| Compound | Space group | System | Method | Remark | Result | experiment |
|---|---|---|---|---|---|---|
| ilmenite-type ZnGeO3 | R-3 | (10-11) surface, 12.4 Å film | HSEsol | - | valence band maximum below the vacuum level 8.23 eV | - |
| GaAgAuSc | F-43m | (1 1 0) surface, 4.6 Å thick layer | r2SCAN | - | average nearest-neighbor distance 2.739 Å; separation of the film's two opposite outermost atomic planes 3.104 Å; minimum atomic pair distance r_min 2.684 Å | - |
| InNiF6 | R-3 | (10-10) surface, 7.3 Å film | r2SCAN | - | surface formation energy 0.72 J m-2 | - |
| PtTiBa | P4/nmm | Ag_Pt defect, 1 out of 8 | PBEsol | - | DOS within ~0.4 eV of EF 1.098 states/eV per atom | - |
| AgAuHf | - | film, in (110) orientation,, thickness of about 8 Å, with substitution of the outermost Ag by Hg | HSE06 | - | calculated VBM–CBM gap 0.00 eV | - |
| titanite-type CaGe2O5 | C2/c | Mg_Ge defect (4-fold site), doped with 25% magnesium | HSE06 | - | calculated widest gap in the density of states around EF 2.182 eV; calculated occupied-unoccupied gap 1.310 eV; M_tot per cell 2 Bohr magnetons; maximum local spin moment 0.687 Bohr magnetons | - |
| Ag2MgGeTe4 | I-42m | (1 0 0) surface, 9.5 Å thick layer | r2SCAN | - | surface formation energy 0.56 J m-2 | - |
| Sn4Pb2S3Se3 | P-3m1 | (10-10) surface, 7.2 Å thick layer | BEEF-vdW | doubtful: it includes the strain energy of another functional's geometry | surface formation energy 0.28 J m-2 | - |
| orthorhombic vanadium(V) oxide | Pmmn | (1 0 0) surface, 3.5 Å thick layer | LDA | - | calculated min. direct gap 2.523 eV | bulk V2O5 (Pmmn): smallest direct gap = 2.3 eV (powder, diffuse reflectance) |
| SnPd2Ti | I4/mmm | (1 0 0) surface, 8.5 Å thick layer | PBEsol | - | surface formation energy 1.67 J m-2 | - |
| Nb2ZrN | P4/nmm | (1 0 0) surface, 9.8 Å thick layer | MS0 | doubtful: it includes the strain energy of another functional's geometry | surface formation energy 2.40 J m-2 | - |
| CdBeSe2 | Pmn2_1 | (1 0 0) surface, 5.8 Å thick layer | PBEsol | - | surface formation energy 0.40 J m-2 | - |
| PdSc3O | I4/mcm | (1 0 0) surface, 9.0 Å thick layer | r2SCAN | - | surface formation energy 1.48 J m-2 | - |
| Au2Fe7AlZr2 | Pm | two solute atoms far from each other | HSE06 | doubtful: it includes the strain energy of another functional's geometry | energy of the pair relative to the two isolated defects -0.008 eV | - |
| HfMg2O4 | C2/m | (1 0 0) surface, 21.1 Å thick layer | rev-vdW-DF2 | - | valence band maximum below the vacuum level 6.51 eV | - |
| RuCs4O4 | - | film, in (010) orientation,, around 13 Å in thickness, indices relative to the ordered structure's axes | r2SCAN | - | net magnetic moment μ 0.22 Bohr magnetons per atom | - |
| PtZr2Si2Ge | - | film, in (100) orientation,, thickness t ≈ 8 Å (ordered-cell indices), Ti substitution at the outermost Ge sites | HSE06 | doubtful: this k-mesh is coarse for a metal | electron work function 3.91 eV | - |
| L12 TiPd3 | Pm-3m | Co substituting for Pd, 1 in 24 | r2SCAN | - | energy of substitution 0.87 eV | - |
| AgY5 | P4/mmm | (1 0 1) surface, 13.6 Å thick layer | HISS | - | DOS within ~0.2 eV of EF 1.189 states/eV per atom | - |
| SnAg7 | Fm-3m | V_Sn^{0} defect, 32-atom host supercell, Sn-rich regime | PET-OMat-S (machine-learned potential) | - | E_f 0.93 eV | - |
| Ag2SrLi2P2 | R-3m | - | PBEsol | without LO-TO splitting | ω_max(Γ) 384 1/cm | - |
| caesium trifluoromethoxide | P2_1/c | N_O defect, 1 out of 4 | HSE06 | - | calculated widest gap in the density of states around EF 2.866 eV; calculated occupied-unoccupied gap 2.866 eV; M_tot per cell 1 Bohr magnetons; maximum local spin moment 0.438 Bohr magnetons | - |
| Y6RhIn2 | P-62m | neutral Xe interstitial, 27-atom cell, from the pure elements | PBEsol | - | E_f 3.90 eV | - |
| Sc2Y3 | R-3m | - | r2SCAN | - | enthalpy of formation 0.09 eV per atom | - |